Simulation summary

* Nb₃V₃Pt₂ (101̄0) surface in R32, 10.1 Å film: HSE work function 4.04 eV
* SnS₂ in I4₁/amd, substitutional Ca on the Sn site (Ca_Sn), 1 in 8: r²SCAN (remark: doubtful: it includes the strain energy of another functional's geometry) substitution energy -0.53 eV
* Mg4NiO5 in C2/m: HISS calculated band gap 6.44 eV
* Rb₂PdI₆ (101) surface in I4/m, 19.0 Å film: LAK (remark: doubtful: it includes the strain energy of another functional's geometry) surface energy 0.11 J/m2
* Sc2Pd2Pt2Zn3 in Cm: r²SCAN reflectance at 589 nm 57.39 %, refractive index at 589 nm 2.397, extinction coefficient at 589 nm 3.311, refractive index at 193 nm 1.518, extinction coefficient at 193 nm 2.091
* Co3PdPtNi3 in Fmmm: GGA-PBEsol volume 11.6 Å³/atom
* Ir₄Cd₃Si in Fmmm: HSE density of states within about 0.4 eV of the Fermi level 0.265 states/eV per atom
* ZrSiGe in Pm: LDA density of states within about 0.4 eV of the Fermi level 0.310 states/eV per atom
* Cr2AgS4 in C2/m: GGA-PBEsol lattice constant a 13.46 Å, lattice constant b 3.424 Å, lattice constant c 5.824 Å, density 4.649 g/cm³, mean distance to the nearest neighbour 2.362 Å, β of the conventional cell 115.2 °
* NiAgCu₂ (112̄0) surface in R3m, 6.6 Å film: GGA-PBEsol mean distance to the nearest neighbour 2.441 Å, distance between the film's outermost nuclei 5.912 Å, shortest distance between two atoms 2.274 Å
* Sr2RuH6 in Fm-3m, (110) surface, 10.6 Å film: r²SCAN+SOC ionization potential 3.95 eV
* FeB in Cmcm: r²SCAN density of states within about 0.4 eV of the Fermi level 0.476 states/eV per atom, spin polarisation near the Fermi level -48.74 %, largest spin moment on one atom 2.050 μB [experiment: FeB (Pnma): ordered moment = 1.1 μB (for Fe, 4 K, magnetisation)]
* Sr₄Zn₂AlSi₅ in P6̄m2, substitutional Ag on the Zn site (Ag_Zn), 1 in 6: r²SCAN+SOC (remark: doubtful: the cells may differ in a second way, such as a distortion that only some of them made, so their differences needn't come from the stated change) density of states within about 0.4 eV of the Fermi level 0.353 states/eV per atom
* B1 MgSe, substitutional Sn on the Se site (Sn_Se), 1 in 27: PET-OMat-S (machine-learned potential) substitution energy 4.54 eV
* Cd₂SSe in R3m, neutral Cd-site vacancy (V_Cd) (site 2 of 8), 48-atom cell: r²SCAN mean outward shift of the defect site's first shell of neighbours -0.072 Å, largest shift of a host atom 0.262 Å
* HfAg₄Au₄ in Cm: vdW-DF2 (remark: doubtful: it includes the strain energy of another functional's geometry) energy of mixing from HfAu8 and HfAg8 in the I4/mmm structure -66.37 meV/atom
* Rb₂MgMnF₆ in P4/mmm, neutral interstitial Rb (Rbᵢ), 30-atom cell, from the pure elements: r²SCAN (remark: not the ground state) formation energy 6.07 eV
* MgYSc₄Se₈ in R3m, neutral Mg-on-Se antisite (Mg_Se) (next to 1 Mg and 3 Sc), 28-atom cell, from the pure elements: LDA (remark: doubtful: it includes the strain energy of another functional's geometry) formation energy 4.27 eV
* Sr2Au4Ge3Sb in C222, La substituting for Sr, 1 in 6: SOGGA (remark: doubtful: it includes the strain energy of another functional's geometry) substitution energy -0.58 eV
* Pt3Ni5 in C2/m: OFR2 density of states within about 0.4 eV of the Fermi level 1.314 states/eV per atom, spin polarisation near the Fermi level -52.70 %, largest spin moment on one atom 0.794 μB
* TiVGe (001) surface in P4/nmm, 21.0 Å film: r²SCAN+D3(BJ) surface energy 2.41 J/m2
* Sn₅Si₇ in Pmm2, neutral Si-site vacancy (V_Si) (site 5 of 7), 24-atom cell, Sn-rich: rSCAN (remark: doubtful: it includes the strain energy of another functional's geometry) formation energy 2.61 eV
* LaSnBi2 in P4/mmm, neutral Bi interstitial, 32-atom cell, from the pure elements: r²SCAN formation energy 1.52 eV
* orthorhombic Ag₃Sn: r²SCAN volume 18.8 Å³/atom [experiment: volume = 18.49 Å³/atom (diffraction)]
* Cd5ZnS5Te in Cm, P substituting for S (site 3 of 5), 1 in 15: r²SCAN lattice constant a 15.60 Å, lattice constant b 4.077 Å, lattice constant c 10.07 Å, mean distance from the doped site to its 4 nearest neighbours 2.426 Å, change in volume per atom -0.010 %
* AuHf in P4/nmm: LDA density of states within about 0.2 eV of the Fermi level 0.504 states/eV per atom, mean Fermi velocity 5.041 10⁵ m/s
* CoNiInSb (001) surface in P2₁, 15.3 Å film: HSE12s+SOC calculated band gap 0.00 eV
* Sr₂MnS₂F₂ in P4̄m2, substitutional Fe on the Mn site (Fe_Mn), 1 in 4: optB88-vdW calculated widest gap near the Fermi level 1.097 eV, calculated gap between filled and empty levels 0.000 eV
* Sm2Mo2C3 in C2/m: HISS density of states within about 0.2 eV of the Fermi level 0.390 states/eV per atom, spin polarisation near the Fermi level 18.86 %, largest spin moment on one atom 5.003 μB
* ScCu₂AlGa₂ in Cccm: r²SCAN mean distance from Ga to its 8 nearest neighbours 2.537 Å
* Fe2Si in P-62m, (10-10) surface, 22.2 Å film: r²SCAN surface energy 2.26 J/m2
* chalcopyrite ZnSiP2 in I-42d, Na substituting for Zn, 1 in 8: GAM substitution energy 1.76 eV